First-principles data

With DFT (PBEsol), we obtain for P at the Si position in Ge2Si in Cm (1-in-10 replacement) a substitution energy of 0.5 eV.
With DFT (PBEsol), we obtain for the ordered Ta0.5Nb0.5As0.5P0.5(1 0 0) surface in Imm2 (5.0 Å thick) a density of states within about 0.2 eV of the Fermi level of 0.725 states/eV per atom.
With HSE06@PBE, we obtain for the cubic SrF2(1 1 1) surface in Fm-3m (9.9 Å thick) a calculated band gap of 8.4 eV.
With MACE-MPA-0+D3(BJ) (machine-learned potential), we obtain for orthorhombic tridymite (SiO2) in C222_1 a volume of 15 Å³ per atom. Measurements on it find a volume of 15.08 Å³/atom (diffraction).
With rev-vdW-DF2, we obtain for a neutral P-on-S antisite in BPS4 in I222 (biaxial ε∥ = +2.4% on (001), 36 atoms/cell) a net spin moment of the cell of 1 μB and a largest spin moment on one atom of 0.311 μB.
With SCAN, we obtain for BaSrZrSnO6 in I-4 an electron effective mass of 0.51 electron masses.
Calculations on BaCd2P2 in C2/m with PBEsol+D3 yield a calculated band gap of 0.9 eV. Experimentally, BaCd2P2 (P-3m1) has a band gap of 1.51 eV (extrapolated with Varshni's formula, for 0 K, by photoluminescence).
Calculations on In at the Ga position in beta-GaSe (1-in-16 replacement) with HSE06@PBE (remark: doubtful) yield a calculated widest gap near the Fermi level of 1.563 eV. As measured, undoped GaSe (P63/mmc) has a band gap of 2.0 eV.
With MACE-MPA-0 (machine-learned potential), we obtain for the (110) surface of half-Heusler NiMnSb in F-43m (10.4 Å film) a surface energy of 1.1 J/m².
With PBE+D3(BJ), we obtain for a sheet of Al2SeS in P63mc (2 layers) a hole mass (harmonic mean over directions) of 4.472 m_e.
Calculations on the SrMgF4(0 1 0) surface in Cmc2_1 (14.7 Å thick) with DFT-LDA yield an ionization energy of 8.0 eV.
With rVV10, we obtain for a sheet of 1T-CrTe2 (4-layer stack) a density of states within about 0.2 eV of the Fermi level of 0.576 states/eV per atom, a spin polarisation near the Fermi level of 47.01 % and a largest spin moment on one atom of 2.694 μB.